Ba2TlSbO6 in R-3; LDA; mean atomic volume: 15 Å3/atom
Mn2Hg3Se2Te3 in C2/m; r2SCAN; mean atomic volume: 26 Å3/atom
Li2IrBr2Cl4 in P-1; rev-vdW-DF2; mean atomic volume: 22 Å3/atom
Hf2InN in R-3m, +2% uniaxial strain along [11-20]; PET-OMat-S (machine-learned potential); mean atomic volume: 17 Å3/atom
high-pressure clinoenstatite (magnesium metasilicate) in C2/c, +1% biaxial strain in the (100) plane; PBEsol; mean atomic volume: 10 Å3/atom [lab value: unstrained MgSiO3 (Pbca): volume 10.40 Å³/atom (diffraction)]
FeSb2O6 in P-31m, P-31m order with 33% unlike pairs; MACE-MPA-0 (machine-learned potential); mean atomic volume: 13 Å3/atom
RbCl2 in I4/mmm, -1.5% biaxial strain in the (110) plane; r2SCAN; mean atomic volume: 34 Å3/atom
Nb2Mo5 in I4/mmm, +1.6% uniaxial strain along [110]; r2SCAN; mean atomic volume: 16 Å3/atom
BaLaFeTiO6 in I-4; MACE-MPA-0 (machine-learned potential) (remark: not the ground state); mean atomic volume: 13 Å3/atom
RbAlS2 in C2/c; HSE06; mean atomic volume: 29 Å3/atom
Pb3Cd2S5 in C2/m; r2SCAN; mean atomic volume: 24 Å3/atom
ZrNb2Si3Ge3 in C2; HSE06; mean atomic volume: 16 Å3/atom
C18H10Te2 in P21/c; HSE06+D3(BJ); mean atomic volume: 11 Å3/atom
MgCd2Zn3S6 in P3m1, +2% biaxial strain in the (11-20) plane; HSE06; mean atomic volume: 23 Å3/atom
V6Cu3Ag in Amm2, -1% biaxial strain in the (100) plane; SevenNet-0 (machine-learned potential) (remark: doubtful: it relaxed to a cell whose proportions differ from the given one's by over 8%); mean atomic volume: 13 Å3/atom
ScCuGa2 in Cmcm; HSE12; mean atomic volume: 16 Å3/atom
Cd4HgTe2Se3 in Cm, +3% biaxial strain in the (100) plane; Stillinger-Weber (force field); mean atomic volume: 31 Å3/atom
Nb2TaC2 in C2/c; HSE06; mean atomic volume: 13 Å3/atom
magnesium sulfide in Cmcm; r²SCAN+rVV10; mean atomic volume: 20 Å3/atom [lab value: MgS (Fm-3m): volume 17.61 Å³/atom (diffraction)]
CuPtNi2Al2 in Amm2, +1.6% uniaxial strain along [001]; r2SCAN; mean atomic volume: 13 Å3/atom
LaIn2O4 in Cmcm; HSE06; mean atomic volume: 14 Å3/atom
BaSiSe3 in C2/m; PET-OMat-S (machine-learned potential); mean atomic volume: 30 Å3/atom
NbVNi12In2 in I4/mmm; r2SCAN; mean atomic volume: 12 Å3/atom
Cu5WSi4 in P4/mmm; PBEsol; mean atomic volume: 13 Å3/atom
InHSe in P-1; vdW-DF-C09; mean atomic volume: 25 Å3/atom
Nb7Sn in I4/mmm, +2.4% biaxial strain in the (110) plane; r2SCAN; mean atomic volume: 19 Å3/atom
AuSbTe2 in Cmmm; PBEsol; mean atomic volume: 26 Å3/atom
MgLaNi2Ga2 in P-3m1, +0.8% biaxial strain in the (0001) plane; r2SCAN; mean atomic volume: 18 Å3/atom
YScCu2O4 in P-3m1; SevenNet-l3i5 (machine-learned potential); mean atomic volume: 14 Å3/atom
2H-niobium disulfide, +2.25% biaxial strain in the (0001) plane; r²SCAN+D3(BJ); mean atomic volume: 20 Å3/atom
Ta3Mo5 in P4/mmm; r²SCAN+SOC; mean atomic volume: 16 Å3/atom
Pb5SnS3Te3 in P3m1; PBEsol; mean atomic volume: 29 Å3/atom